Calculated properties

r2SCAN meta-GGA gives Pd<sub>3</sub>In<sub>7</sub> (Im-3m) a formation energy of -0.5 eV/atom. In the lab, it shows a formation enthalpy of -430 kJ/mol, or -0.446 eV per atom (at 300 K, by direct drop calorimetry). r²SCAN+rVV10 gives fluoborite (Mg<sub>3</sub>(BO<sub>3</sub>)F<sub>3</sub>) a formation energy of -3.4 eV/atom. r2SCAN meta-GGA gives Mg<sub>2</sub>ZnN<sub>2</sub> (I4/mmm) a formation energy of -0.6 eV/atom. HSE06+D3 gives ordered ZnTe<sub>0.2</sub>Se<sub>0.8</sub> (I-4m2) a formation energy of -0.8 eV/atom.